DFT results

titanium niobium carbide TiNbC2 (R-3m), (10-10) slab, 5.4 Å film | PBE | vacuum work function 4.01 eV
In3GaTe2Se2 (100) (C2), 4.1 Å film | LDA | ionization potential (IP) 5.43 eV
tantalum niobium phosphide TaNbP2 (Pmm2), (010) slab, 5.0 Å film | SevenNet-0 (machine-learned potential) | E_surf 2.10 J m-2
In3AlGa2Se6, sheet | r2SCAN (remark: doubtful) | ionization potential (IP) 6.38 eV
tungsten molybdenum selenide WMoSe4 (P-6m2), neutral lithium interstitial defect (Li_i), 24-atom cell | PBE (remark: doubtful) | M_tot per cell 0.000 Bohr magnetons | largest local spin magnetic moment μ_spin 0.000 Bohr magnetons
alpha-TiCl3 | r2SCAN (remark: doubtful: the run may have ended in a false, metastable or unconverged electronic or spin state) | N(E) within ~0.2 eV of EF 0.708 states/eV per atom | degree of spin polarisation around EF 100 %
Ni4GeSi3 (Pm) | PBEsol | ΔHf -0.53 eV atom⁻¹
Cs2CrS2 (Ibam), Br substituting for S, 12.5% Br | PBEsol | N(E) within ~0.4 eV of EF 0.367 states/eV per atom | degree of spin polarisation around EF 94.47 % | M_tot per cell 17 Bohr magnetons | largest local spin magnetic moment μ_spin 3.293 Bohr magnetons
tantalum molybdenum sulfide TaMoS4 (Pm), sheet, 1 layer | PBE+D3(BJ) | average distance from each atom to its closest neighbor 2.426 angstrom | geometric thickness (center to center of the outermost atoms) 3.134 angstrom | lattice parameter a 3.245 angstrom | cell length b 5.626 angstrom
lead zirconium tin oxide PbZr2SnO8 (Cmm2) | PBE | electron effective mass 0.44 m0
zincblende InAs, selenium substituting for arsenic (Se_As), 1 in 16 | PBE | lattice parameter a 6.215 angstrom | mean distance between the dopant and its 4 nearest neighbours 2.796 angstrom | ΔV_atom/V_atom 1.254 %
CdZnSeTe (P3m1) | HSE03 | calculated min. direct gap 0.545 eV
PdSeS (Pca21) | rev-vdW-DF2 (remark: doubtful) | cell length b 7.393 angstrom
ZrTiN2 (R-3m), neutral N vacancy, 28-atom cell, from the pure elements | LAK (remark: doubtful: it includes the strain energy of another functional's geometry) | formation energy 3.10 eV
Ru2CoNi intermetallic (Pmmm) | vdW-DF-C09 | N(E) within ~0.4 eV of EF 1.387 states/eV per atom | degree of spin polarisation around EF -3.90 % | largest local spin magnetic moment μ_spin 0.735 Bohr magnetons
Hf4CN2 (I-4m2) | r2SCAN+rVV10 | N(E) within ~0.4 eV of EF 0.471 states/eV per atom
SnPt2S2Te3Se, sheet | MACE-MPA-0+D3(BJ) (machine-learned potential) | ΔHf -0.23 eV atom⁻¹
Ge3SnSi2N8 (P1) | PET-MAD-S 1.6 (machine-learned potential) | ΔHf -0.37 eV atom⁻¹
MnFe2Ni intermetallic (P4/mmm), (110) slab, 3.4 Å film | PBEsol | N(E) within ~0.2 eV of EF 1.351 states/eV per atom | degree of spin polarisation around EF -39.14 % | largest local spin magnetic moment μ_spin 2.983 Bohr magnetons
vanadium boride VB, (110) film, about 8 Å thick | PBE | lattice parameter a 3.029 angstrom | cell length b 4.283 angstrom | average distance from each atom to its closest neighbor 2.100 angstrom | geometric thickness (center to center of the outermost atoms) 6.220 angstrom
gallium aluminum arsenide Ga5AlAs6 (P3m1), neutral antisite arsenic on the gallium sublattice (As_Ga) (site 5 of 5), 36-atom cell, from the pure elements | PET-OMat-S (machine-learned potential) | formation energy 1.85 eV
platinum sulfide PtS2 (P-3m1), sheet, 4 layers | HSE06 | calculated energy gap 0.90 eV; vs expt.: PtS2 (P-3m1): optical gap = 1.6 eV (nanostructure, 1 layer)
copper tin oxide CuSn3O4 (P4mm), aluminum substituting for tin (Al_Sn) (site 1 of 3), 16.7% Al | rev-vdW-DF2 | lattice parameter a 3.866 angstrom | unit-cell parameter c 8.678 angstrom | mean distance between the dopant and its 4 nearest neighbours 1.851 angstrom | ΔV_atom/V_atom -3.225 %
MoAl12 intermetallic (Im-3), neutral boron interstitial defect (B_i), 26-atom cell, Mo-rich | r2SCAN (remark: doubtful: it includes the strain energy of another functional's geometry) | formation energy 0.73 eV
delafossite CuYO2 (R-3m), (11-20) surface, 7.0 Å film | PBEsol | E_surf 1.01 J m-2
cristobalite-type BPO4, neutral oxygen self-interstitial (O_i), 48-atom cell | PBE0@PBE | calculated largest Eg near the Fermi energy 8.269 eV | calculated energy gap between occupied and unoccupied states 8.269 eV
CoFe intermetallic, (100) film, about 8 Å thick, with Pt for the outermost Fe | LDA | N(E) within ~0.2 eV of EF 1.182 states/eV per atom | largest local spin magnetic moment μ_spin 2.773 Bohr magnetons
Cs2TlGaCl3F3 (R3m) | PBE | density ρ 4.400 g cm⁻³ | average distance from each atom to its closest neighbor 2.610 angstrom | lattice parameter a 7.182 angstrom | unit-cell parameter c 17.82 angstrom | average distance from Tl to its 3 nearest neighbors 2.265 angstrom | average distance from Ga to its 3 nearest neighbors 2.454 angstrom
FeSi-type OsSi (P213), (001) surface, 7.2 Å film | r2SCAN | vacuum work function 4.90 eV
orthorhombic PtSi (Pnma), (001) surface, 12.0 Å film | SevenNet-l3i5 (machine-learned potential) | E_surf 1.29 J m-2
Sc2InGaO6 (R3) | PBEsol | Voigt–Reuss–Hill shear modulus 77.51 GPa | VRH-averaged elastic modulus E 204.0 GPa | highest Gamma-point phonon wavenumber of the calculated cell 636.9 1/cm | ΔH_mix relative to ScInO3 (R-3) and ScGaO3 (R-3) 6.904 meV atom⁻¹ | νH 0.316 | polycrystalline longitudinal elastic wave velocity vl 7.281 km s⁻¹
tantalum molybdenum rhenium sulfide Ta2MoReS8 (Cm) | PBE+D3(BJ) | calculated energy gap 0.00 eV